First-principles data

Q: What does r2SCAN+rVV10 give for trigonal bismuth iridium oxide BiIr2O6 (space group P-31m)?
A: The ΔHf is -0.98 eV atom⁻¹.

When MgZn2O3 (alloy, P63mc) is measured, the band gap is 3.99 eV (film, optical transmission).
Q: What does HSE06 give for MgZn2O3 (space group Cmc21)?
A: The calculated minimum direct band gap is 3.43 eV.

Task: estimate the r2SCAN result for orthorhombic scandium bismuth sulfide Sc4BiS2 (space group Pnma) (remark: the magnetic order is undecided).
Answer: net magnetic moment μ 0.07 μB per atom

Q: What does r2SCAN give for the (4 0 1) facet of orthorhombic yttrium gold silicide Y5Au2Si2 (space group Cmce)?
A: The γ_surf is 1.23 J/m^2.